First-principles data

With PET-OMAD-S (machine-learned potential), we obtain for dolomite-type SrB2SnO6 (R-3) an average lattice thermal conductivity at 300 K of 6.252 W/(m K), a lattice thermal conductivity κ_⊥ (normal to c) at 300 K of 6.909 W/(m K), a κ_L along the c axis at 300 K of 4.939 W/(m K) and a Tr(κ_L)/3 at 300 K with zero isotopic mass variance of 6.326 W/(m K).
When CaZn2P2 (P-3m1) at ambient pressure is measured, the thermal conductivity is 3.3 W/(m K) (295 K, experimental lattice thermal conductivity). With PET-MAD-S 1.6+D3(BJ) (machine-learned potential), we obtain for CaZn2P2 (P-3m1) (at 10 GPa) an average lattice thermal conductivity at 300 K of 12.76 W/(m K), a lattice thermal conductivity κ_⊥ (normal to c) at 300 K of 14.11 W/(m K), a κ_L along the c axis at 300 K of 10.07 W/(m K) and a Tr(κ_L)/3 at 300 K with zero isotopic mass variance of 13.44 W/(m K).